DFT results

* the reaction cyclo[CH2CHCHCHCHCH]* → C6H6* + H* on Si-terminated Mo5Si3(110): rev-vdW-DF2 C-H distance in the transition state (breaking bond) 1.39 Å, magnitude of the transition state's imaginary frequency (rigid slab) 509 cm-1, net Bader charge on the adsorbate in the transition state -1.44 e, zero-point correction to the forward barrier -0.12 eV
* MoO2Cl2* + B* -> MoO2Cl* + BCl* on Mo (110): optB88-vdW//rev-vdW-DF2 (remark: this method puts whole depositions too far uphill) reaction energy (each species adsorbed separately) 0.28 eV
* amorphous In-Ga-Zn oxide (In:Ga:Zn = 1:3:2), In atom (neighbours O at 2.05, 2.11, 2.13 and 2.29 Å; nearest metal Ga at 2.90 Å; 4.99 Å from the defect) with the most spin in its sphere at an O vacancy (charge +1; the missing O was bonded to 2 Ga and 1 Zn; nearest metals Zn at 2.0 Å, Ga at 2.3 Å, Ga at 2.4 Å, Ga at 3.0 Å and In at 3.4 Å): DFT-r2SCAN (remark: a learned potential made the glass; this form is never the stable one in HSE06) net s spin on the atom (in its PAW sphere) 0.078 electrons, net p spin on the atom (in its PAW sphere) 0.044 electrons, net d spin on the atom (in its PAW sphere) 0.015 electrons
* perovskite-type SrTiO3 in which calcium replaces 4 of the strontium atoms in 8 formula units, one quasi-random cell, stress-free, space group Pmm2, pseudocubic axes a ≤ b ≤ c, single domain at 0 K and fixed strain: r2SCAN+rVV10 with PBEsol's Born charges and ε∞ (remark: this method missed its lab check; the perovskite cell's tilts and polarity may come from its cation order; the cell is polar, so this may be a frozen ferroelectric's response; omits the quantum motion that keeps real SrTiO3 non-polar) permittivity between fields of ±1 MV/cm (along b) 167, polarization induced by 1 MV/cm (along b) 14.70 μC/cm², energy density stored at 1 MV/cm (along b) 6.21 J/cm³
* cubic diamond (carbon), substitutional H dopant (H_C), q = -1, spin moment 2 μB, H relaxed off-site, defect density 1e20 cm⁻³, T = 300 K, RTA without phonon-carrier scattering: r2SCAN + T-matrix and Boltzmann transport (remark: this method missed its lab check on dopants that give free carriers; leaves out scattering by the defect's spin or reorientation) phonon frequency (below which 50% of the heat is carried) 6.3 THz, phonon mean free path (below which 50% of the heat is carried) 1200 nm
* the gas-phase dissociative ionization e⁻ + AsCl2(SMe) → AsCl2 + SMe⁺ + 2 e⁻: ωB97M-V//ωB97X-D3(BJ) (remark: not checked against measurements) thermochemical threshold energy at 0 K 11.65 eV
* a-InGaZnO (In:Ga:Zn = 1:1:2), In atom (neighbours O at 2.03, 2.09, 2.13 and 2.19 Å; nearest metal In at 3.05 Å; 2.3 Å from the defect) at an O vacancy (charge +1; the missing O was bonded to 2 In and 2 Zn; nearest metals Zn at 2.0 Å, In at 2.1 Å, In at 2.3 Å, Zn at 2.4 Å and In at 3.2 Å): DFT-r2SCAN (remark: not checked against measurements; a learned potential made the glass; this method's Ga and In couplings were 30 to 70% too small in two measured radicals; the isotropic part lacks core polarization; this form is never the stable one in HSE06) isotropic ¹¹⁵In hyperfine coupling 489 MHz, principal ¹¹⁵In hyperfine value (smallest in size) 475 MHz, principal ¹¹⁵In hyperfine value (middle in size) 480 MHz, principal ¹¹⁵In hyperfine value (largest in size) 512 MHz
* transition state of the gas-phase ligand exchange MoOF4 + SiH3N(CH3)2 → MoO(N(CH3)2)F3 + SiH3F, singlet PES: ωB97X-V Si-F distance (forming bond) 1.79 Å, Si-F Mayer bond order (forming bond) 0.64
* gas-phase dissociation tBu-dad → (CH3)3CNCHCHN + tBu, parent molecule: 1,4-di-tert-butyl-1,4-diazabutadiene: B2GP-PLYP-D3(BJ)//ωB97X-D3(BJ) (remark: not checked against measurements) bond dissociation energy at 0 K 3.19 eV
* aqueous SiF3-OSi(OH)F2 + HF2⁻ reaction (Si–O cleavage, SiO2 cluster model), 3 additional explicit water molecules, 1 M etchant, associative mechanism: r2SCAN-D4/SMD//B3LYP-D4 (remark: this method missed its lab check) Gibbs energy of the product complex relative to the separated reactants (25 °C) -68.0 kJ/mol
* reaction Al(C2H5)(dmap)* → Al(dmap)* + C2H5* on Al-terminated θ-CuAl2(001), dmap: 1-dimethylamino-2-propoxide: optB88-vdW//rev-vdW-DF2 (remark: this method puts whole depositions too far uphill) reaction energy (each species adsorbed separately) 0.28 eV
* a-InGaZnO4 cooled at a rate of 3 × 10¹² K/s, Zn atom (bonded to 4 O; 2.54 Å from the defect) at an O vacancy (charge +2; the missing O was bonded to 1 In, 1 Ga and 2 Zn; nearest metals Ga at 1.9 Å, In at 2.1 Å, Zn at 2.5 Å, Zn at 2.5 Å and In at 3.7 Å): DFT-r2SCAN (remark: not checked against measurements; a learned potential made the glass; without the cell's charged background, about 0.2 eV higher per unit of positive charge; with the core hole its sign may differ) initial-state Zn 1s binding-energy shift (relative to its element's mean in the defect-free film) 0.57 eV, initial-state Zn 1s binding-energy shift (relative to the same atom without the defect) 0.61 eV
* Si-doped monoclinic Hf0.5Zr0.5O2 (P21/c) with 6.25% of cation sites substituted, Hf15Zr15Si2O64 SQS supercell, one configuration, matched to the polar phase's (111) plane at +2% biaxial strain, own lowest-energy orientation: DFT (LDA) (remark: not checked against measurements) mean static permittivity (at fixed strain) 19.4, static permittivity normal to the film (at fixed strain, with its long axis at about 55° to the film's normal, its twofold axis at about 55° to the film's normal and the normal within its obtuse angle) 20.0, mean optical permittivity 5.20, lowest principal static permittivity (at fixed strain) 16.1, middle principal static permittivity (at fixed strain) 20.7, highest principal static permittivity (at fixed strain) 21.4
* Ni2VAl in Fm-3m: LAK (remark: not checked against measurements; the lattice has imaginary phonons at 295 K in one or more functionals) product ρλ of resistivity and mean free path (constant mean free path) 11.1 ×10⁻¹⁶ Ω m²
* migration of the S atom deeper into Ir at its (111) surface, sulfur coverage 1.7 nm⁻², from the most favorable site on the surface to the most favorable one at most 2.15 Å beneath it: RPBE on rescaled rev-vdW-DF2 geometries (remark: not checked against measurements) overall barrier (without zero-point energy) 4.12 eV
* N_O defect in a-In-Zn-O (In/Zn = 2/1), at an O position whose bonds measured 2.07 and 2.10 Å to Zn and 2.17 and 2.32 Å to In before the defect was created: DFT-r2SCAN (remark: a learned potential made the glass; not checked against measurements, and a related check on crystals missed; a single hole may be bound too weakly; one site in one model; in a larger cell the conduction band may take its electrons) transition level below conduction band (0/-1) 0.08 eV, transition level above valence band (0/-1) 0.81 eV
* clean amorphous Al2O3, reacted SiCl4 (split into Cl2Si (on O) and 2 × Cl (on Al)), surface concentration Γ = 0.90 nm⁻²: r2SCAN on r2SCAN+rVV10 geometries (remark: one small patch, and a learned potential made the glass; other products may be lower) shift of the vacuum level by the adsorbate (relative to the adsorbate-free surface) -0.06 eV
* In-Zn-O in the amorphous phase (In:Zn at. ratio 1:1), O atom (bonded to 3 In and 1 Zn at 2.13 to 2.24 Å), defect-free quenched configuration #3: DFT-r2SCAN (remark: such values missed their lab check; a learned potential made the glass) quadrupole coupling C_Q of ¹⁷O -1.93 MHz, field-gradient asymmetry η 0.67
* gas-phase dissociation Rh(iPr-amd)(CO)2 → Rh(iPr-amd)(CO) + CO, iPr-amd: N,N'-diisopropylacetamidinato: ωB97M-V//ωB97X-D3(BJ) (remark: not checked against measurements) bond dissociation energy at 0 K 2.04 eV
* aqueous cleavage of the Si-Si bond of Si(SiH3)(PH2)(OH)-SiH3 (a cluster model of silicon with phosphorus) by HF2⁻, 3 additional explicit water molecules, 1 M etchant, associative mechanism: PBE0-D3(BJ)/SMD//B3LYP-D4 (remark: this method missed its lab check; the change with temperature is unreliable) log10 of the Eyring rate per bond in s⁻¹ (80 °C, 1 mol/L of etchant) -0.5
* reaction [Sb(OH)3] + C2H2O4 ⇌ [Sb(C2O4)(OH)(H2O)] + H2O in aqueous solution, ligand, in any protonation state: oxalate: ωB97M-V/C-PCM//B3LYP-D4 with no outer waters (remark: not checked against measurements, and ωB97M-V/SMD's mean absolute error on binding constants is 8.1 log units) log10 of the equilibrium constant at 25 °C 3.7
* Ti(0001) at a terrace loading of 3.4 Cl/nm², etch step *TiCl + *Cl → TiCl2(g) (the Ti is an adatom, and takes Cl from the terrace), 1.19 nm² slab cell: r2SCAN+rVV10 (remark: r2SCAN+rVV10's magnetism here may be an artefact; the open-shell product is less sure) zero-point correction to the reaction energy (to the separated products) -0.03 eV
* the gas-phase dissociative ionization e⁻ + MoCp2Cl → MoCpCl + Cp⁺ + 2 e⁻: r2SCAN-D4//ωB97X-D3(BJ) (remark: not checked against measurements) thermochemical threshold energy at 0 K 11.62 eV
* intermediate in the aqueous cleavage of the Si-O bond of Si(CH3)3-OSiH3 (a cluster model of a low-k organosilicate) by acetic acid, 3 further explicit waters, etchant at 1 mol/L, associative path; at this point: adduct: ωB97M-V/SMD//B3LYP-D4 Si-O Wiberg bond order (bond to the leaving group) 0.42, intrinsic atomic orbital charge on the central Si 1.48 e, intrinsic atomic orbital charge on the leaving O -0.98 e
* reaction of HF with SiH(GeH3)2–GeH3 (model compound for SiGe) that cleaves the Si–Ge linkage in aqueous solution, 3 additional explicit water molecules, 1 M etchant, associative mechanism: ωB97M-V/C-PCM//B3LYP-D4 (remark: this method missed its lab check; ωB97M-V's barriers for Ge and SiGe are far above those from measured etch rates) Gibbs energy barrier at 25 °C (largest rise from the reactants or any minimum reached first) 124.8 kJ/mol, log10 of the Eyring rate per bond in s⁻¹ (25 °C, 1 mol/L of etchant) -9.1
* C15 LuRh2 in No. 227: DFT-r2SCAN lattice constant a 7.415 Å [observed: a = 7.422 Å (diffraction)]
* gas-phase dissociative electron attachment e⁻ + n-C5H12 → CH3CHCH2CH2CH3⁻ + H, parent molecule: pentane: B2GP-PLYP-D3(BJ)//ωB97X-D3(BJ) (remark: not checked against measurements) thermochemical threshold energy at 0 K 4.30 eV
* initially bare Si(100), with buckled dimers (p(2×2)), after adsorbing 1.7 Br per nm², reaction HBr(g) → Br(surface) + 1/2 H2(g), 1.18 nm² cell: rev-vdW-DF2//r2SCAN+rVV10 (remark: r2SCAN+rVV10 missed its lab check on metals) mean reaction energy (from zero up to this coverage) -1.81 eV
* adsorbed AlClI3 on Al/Ir-terminated IrAl(110): rev-vdW-DF2 (remark: this method missed its lab check; a bond is so stretched that an adsorbate may be little more than its pieces; some starts fell apart, so it may be short-lived) formation energy (against Al(s), HCl(g), HI(g) and H2(g)) -7.26 eV
* reaction Ti(C6H6)2(g) + 3 Al(C2H5)3(g) → Al3Ti(s) + 2 C6H6(g) + 9 C2H4(g) + 9/2 H2(g): r2SCAN+rVV10//rev-vdW-DF2 (remark: this method missed its lab check, putting depositions too far uphill) electronic reaction energy 7.36 eV, reaction free energy with each gas at 1 bar (200 °C) -0.84 eV, reaction free energy with each gas at 1 bar (300 °C) -2.29 eV, reaction free energy with each gas at 1 bar (400 °C) -3.73 eV
* clean silver (111) surface, reaction SiMe3(NMe2) → SiMe3* + NMe2* (dissociative adsorption), in-plane supercell area 1.15 nm²: r2SCAN+rVV10 (remark: this method missed its lab check on barriers) activation barrier (from the adsorbed state) 2.32 eV, transition-state energy (relative to the separated reactants) 1.45 eV, reverse barrier 0.87 eV, overall barrier (largest rise from any state to a later one) 2.32 eV
* the reaction Ru(C6H6)* → Ru* + C6H6* on Ru(10-15): RPBE//rev-vdW-DF2 (remark: this method puts whole depositions too far uphill) reaction energy (each species adsorbed separately) 0.32 eV